Calculations on CuAlCl4 (Cmmm) with DFT-LDA yield an average electron effective mass of 0.40 m0. With GGA-PBEsol, we obtain for GaAlSb2 (No. 156) a lowest optical phonon frequency at Γ (imaginary shown as negative) of 40.69 cm⁻¹. Calculations on RuCuAl2 (No. 123) with DFT-LDA yield a lowest optical phonon frequency at Γ (imaginary shown as negative) of 146.8 cm⁻¹. Calculations on NbWSe3Te (No. 156) with DFT-LDA yield an average DOS within approximately ±0.2 eV of the Fermi level of 0.516 states/eV per atom. When Nb (Im-3m) is measured, the bulk modulus is 170 GPa. Calculations on Nb (Im-3m) with GGA-PBE yield a bulk modulus B of 170 GPa. Calculations on GeHfO3 (No. 38) with MACE-MPA-0 (machine-learned potential) yield a cell volume per atom of 14 Å³/atom. In experiments on unstrained WO3 (phase not stated), the band gap is 2.7 eV (indirect, approximate). With DFT-LDA, we obtain for α-tungsten trioxide (No. 129) (-1% biaxial strain in the (001) plane) a theoretical band gap of 0.6 eV. Calculations on rock salt indium nitride (No. 225) (+1.5% biaxial strain in the (001) plane) with DFT-LDA yield a total energy per atom referenced to zero strain of 5.298 meV atom⁻¹ and an average in-plane stress (tensile positive) of 4.352 GPa. Calculations on CoPtGeSi (No. 6) (+0.75% biaxial strain in the (001) plane) with PET-OMat-S (machine-learned potential) yield a cell volume per atom of 14 Å³/atom. With DFT-LDA, we obtain for gallium phosphate (GaPO4) (No. 82) (remark: doubtful) a hole eff. mass (directional harmonic avg.) of 3.755 m0. With r2SCAN meta-GGA, we obtain for hcp yttrium (+1.5% uniaxial strain along [11-20], other dimensions held) (remark: without LO-TO splitting) a highest phonon wavenumber at q = 0 (without LO–TO splitting) of 159 cm⁻¹. Calculations on OsIrSe4 (P2/m) (at 3 GPa) with DFT-LDA yield a cell volume per atom of 19 Å³/atom. Calculations on HgZnSiSe2S2 (No. 81) (+1.5% biaxial strain in the (110) plane) with MACE-MPA-0 (machine-learned potential) yield a cell volume per atom of 25 Å³/atom. Calculations on a two-dimensional crystal of chromium oxybromide (CrOBr) (-1.5% biaxial strain in its plane) with PET-OMat-S (machine-learned potential) yield a total energy per atom referenced to zero strain of 5.154 meV atom⁻¹ and a mean in-plane 2D stress (positive = tensile) of -2.585 N/m. Calculations on Bi3SbSeTe5 (No. 6) with optB88-vdW yield a theoretical minimum vertical band gap of 0.271 eV. Experiment gives LaI3 (orthorhombic, Cmcm) a density of 5.6 g/cm³ (298 K). With r2SCAN meta-GGA, we obtain for LaI3 (P63/m) a crystal density of 5.250 g/cm³, a mean nearest-neighbor separation of 3.299 Å, a lattice parameter a of 9.054 Å, a lattice parameter c of 4.630 Å and a mean distance d_avg of the 11 nearest atoms from the I site of 3.821 Å. Calculations on Al3InP4 (P-43m) (-0.5% uniaxial strain along [001]) with mBJ yield a theoretical minimum vertical band gap of 2.424 eV. As measured, Cr3Pt (Pm-3n) has a volume of 13.08 Å³/atom (diffraction). With PET-OMat-S (machine-learned potential), we obtain for A15 Cr3Pt (No. 223) (started as Pm-3n) a cell volume per atom of 13 Å³/atom. Calculations on TiNbC2 (P4/mmm) with GGA-PBE yield a single-crystal elastic constant C13 of 109.7 GPa, a single-crystal elastic constant C33 of 626.6 GPa, a single-crystal elastic constant C44 of 185.4 GPa, a ν_H of 0.201, a longitudinal sound speed in the polycrystalline material of 9.347 km s⁻¹ and a transverse wave speed c_T in a polycrystalline solid of 5.721 km s⁻¹. Calculations on CsTlI3 (No. 225) with GGA-PBE yield a crystal density of 4.796 g/cm³, a mean nearest-neighbor separation of 3.380 Å, a lattice parameter a of 12.58 Å and an average distance from the I site to its first coordination shell of 3.103 Å. Experimentally, KNbO3 (P4mm) has a volume of 12.98 Å³/atom (diffraction). Calculations on potassium niobate (KNbO3) (No. 12) with r2SCAN+D3(BJ)-ATM yield a cell volume per atom of 16 Å³/atom. Calculations on RbAg7Co2O6 (No. 12) with PBE+U yield a ΔH_f of -0.6 eV/atom. With GGA-PBEsol, we obtain for GaB2N3 (No. 44) (-0.8% biaxial strain in the (001) plane) a total energy per atom referenced to zero strain of 1.851 meV atom⁻¹ and an average in-plane stress (tensile positive) of -4.780 GPa. Calculations on WPI (P-6m2) with DFT-LDA yield an average DOS within approximately ±0.2 eV of the Fermi level of 0.530 states/eV per atom.